Calculated properties

Task: estimate the PBE result for a neutral Si vacancy defect (site 1 of 2) in GeSi2N4 [P21/m] (28-atom cell) (remark: doubtful).
Answer: largest single-site spin moment (m_max) 0.654 μB

Q: What does LDA+U give for CrPS4 [C2/m]?
A: The largest single-site spin moment (m_max) is 3.154 μB.
Experimentally, it has an ordered moment of 2.8 μB (for Cr, 3 K, neutron powder diffraction).

Q: What does r²SCAN give for a (100) film of manganese cobalt fluoride MnCoF4 (about 10 Å thick ({110} on the underlying tetragonal axes)) (remark: not the ground state)?
A: The largest single-site spin moment (m_max) is 4.235 μB.

Task: estimate the WC result for the magnesium manganese sulfide MgMnS2 [Cm] (remark: not the ground state).
Answer: largest single-site spin moment (m_max) 4.247 μB

Q: What does SCAN give for NaCrO2 [C2/m]?
A: The largest single-site spin moment (m_max) is 2.811 μB.

Task: estimate the r²SCAN+rVV10 result for Cr3InO4Cl4 [Pmm2].
Answer: largest single-site spin moment (m_max) 2.492 μB

Q: What does r²SCAN+D4 give for a neutral Bi vacancy defect in tetragonal BiOBr (24-atom cell)?
A: The largest single-site spin moment (m_max) is 0.085 μB.

Q: What does PBE give for a (100) slab of cadmium manganese sulfide CdMnS2 [Pmn21] (4.1 Å film)?
A: The largest single-site spin moment (m_max) is 4.059 μB.

Q: What does LDA (VWN) give for rhombohedral CrBr3?
A: The largest single-site spin moment (m_max) is 2.811 μB.
Experimentally, it has an ordered moment of 2.74 μB (for Cr, extrapolated to 0 K, by neutron diffraction, on a powder).

Q: What does PBEsol give for a (001) film of AgCu (about 9 Å thick, with Ni for the outermost Ag)?
A: The largest single-site spin moment (m_max) is 0.056 μB.

Task: estimate the PBEsol result for the cesium manganese antimonide CsMnSb [P4/nmm].
Answer: largest single-site spin moment (m_max) 3.758 μB
As measured, it has an ordered moment of 4.31 μB (powder, for Mn, 10 K, neutron diffraction).

Task: estimate the r²SCAN result for the (11-20) surface of alpha-NaFeO2 [R-3m] (6.1 Å film) (remark: not the ground state).
Answer: largest single-site spin moment (m_max) 2.442 μB